DFT results

According to r2SCAN, KFe4O7 in P312 has a V/N of 13 Å3/atom. At the HSE06 level, Cs2RbHgF5 in Cmmm shows a calculated band gap of 3.7 eV. At the PBE level, ErRh2Si in Cmcm (remark: 4f moments left out) shows a net spin moment of 0.0 μB/atom. According to HSE06, HfZnP2 in P3m1 has a net spin moment of 0.0 μB/atom. At the r2SCAN level, GdAuCd in P-62m shows an enthalpy of formation of -0.7 eV per atom. At the r²SCAN+rVV10 level, Cs2RbGdCl6 in P21/c shows a V/N of 36 Å3/atom. According to r²SCAN+rVV10, CsZnFeSe3 in Ama2 has an enthalpy of formation of -0.9 eV per atom. At the r2SCAN level, Ra2AcBiO6 in P21 shows an enthalpy of formation of -2.4 eV per atom. According to PBE, Li7O2Br3 in Cmmm has a calculated band gap of 3.6 eV. At the PBE linear response, Monte Carlo level, Co2MnGe in Fm-3m (transition: Curie) shows a linear-response Curie temperature TC of 997 K. Measurements on it find a Curie temperature of 905 K. According to r2SCAN, GaGeO3(OH) in Pmc21 (no spin) has an enthalpy of formation of -1.7 eV per atom. According to r²SCAN+rVV10, RaSiO2S in P212121 has a net spin moment of 0.0 μB/atom. According to r²SCAN+rVV10, under hydrostatic pressure, Rb2ScSbSe4 in P2/m has a bulk modulus B under hydrostatic conditions of 42 GPa. At the r2SCAN level, Sr2CaF6 in P3112 shows a V/N of 15 Å3/atom. At the r²SCAN+rVV10 level, In2ZrI6 in P21/c shows a crystal density of 5.12 g/cm³, an E_hull (compound itself excluded from the hull) of -22 meV/atom and a cohesive energy of the solid of 3.06 eV per atom. At the r2SCAN level, U9B2N9 in Cmmm (no spin) shows an enthalpy of formation of -1.3 eV per atom. At the r2SCAN level, PuMnH8 in Fm-3m shows a net spin moment of 0.5 μB/atom. At the r2SCAN level, Hf2Ni in I4/mcm shows a V/N of 18 Å3/atom. In the lab, Hf2Ni (I4/mcm) shows a volume of 17.95 Å³/atom (diffraction). At the r²SCAN+U fit to orders, Monte Carlo level, KVMoF6 in Cm (transition: Curie) shows a Curie temperature from exchange parameters fitted to energies of magnetic configurations of 176 K. At the PBE level, ScRhTe in Pnma shows a net spin moment of 0.0 μB/atom. According to r2SCAN, LiY2Tl in Fm-3m has a crystal density of 6.22 g/cm³, an E_hull (compound itself excluded from the hull) of 19 meV/atom, a cohesive energy of the solid of 3.28 eV per atom and a density of states at the Fermi energy of 0.60 per eV per atom. According to r²SCAN+rVV10, KBa2InS4 in Cmc21 has a net spin moment of 0.0 μB/atom. At the HSE06 level, CsSr2ReO6 in P21/m shows a calculated minimum direct band gap of 3.19 eV. At the r²SCAN+rVV10 level, Ta2NSe2 in P-3m1 shows a crystal density of 10.25 g/cm³, an E_hull (compound itself excluded from the hull) of 130 meV/atom, a cohesive energy of the solid of 6.38 eV per atom and a density of states at the Fermi energy of 0.30 per eV per atom.